At the DFT-PBE level, rocksalt niobium(IV) carbide in Fm-3m shows a volume of 11.3 Å³ per atom. As measured, NbC (Fm-3m) has a volume of 11.16 Å³/atom (diffraction).
At the DFT-PBEsol level, lead hafnium tin oxide (Pb3HfSn2O9) in Cmmm shows a volume of 13.7 Å³ per atom.
At the DFT (LDA) level, Pb6PAs3 in R-3m (remark: doubtful) shows a density of states at the Fermi level of 0.159 states/eV per atom.
According to DFT-PBEsol, SnGeS2 in R-3m has a volume of 21.3 Å³ per atom.
At the revPBE level, Ni2AlFe intermetallic in P4/mmm (-1.5% uniaxial strain along [001]) shows a density of states within about 0.2 eV of the Fermi level of 0.797 states/eV per atom, a mean Fermi velocity of 3.147 10⁵ m/s, a spin polarisation near the Fermi level of -53.11 % and a largest spin moment on one atom of 2.797 μB.
According to DFT (LDA), AlB2GaN4 in P-6m2 (at 4 GPa) has an electron effective mass of 0.58 electron masses.
At the DFT-PBE level, BaCo9P5 in P63/mmc shows a largest spin moment on one atom of 0.000 μB.
According to MEAM (force field), MnFe4Co5 intermetallic in P2/m has a bulk modulus of 208 GPa.
At the Stillinger-Weber (force field) level, ordered Cd0.5Zn0.5Se in R3m shows an energy relative to the P3m1 structure of 0.00 meV/atom.
According to PET-OMat-S (machine-learned potential), ordered HgS0.5Se0.5 in P3m1 (remark: without LO-TO splitting) has a highest zone-center phonon of 251 cm⁻¹.
According to r2SCAN+D3(BJ), C2MnO6 in P21/c (spins ferromagnetic) has a magnetic moment of 0.33 μB per atom.
According to optB88-vdW, ordered CoSi0.25Ge0.75 in Pm (on the lattice of Pt4SiGe3) has a density of states within about 0.2 eV of the Fermi level of 0.882 states/eV per atom.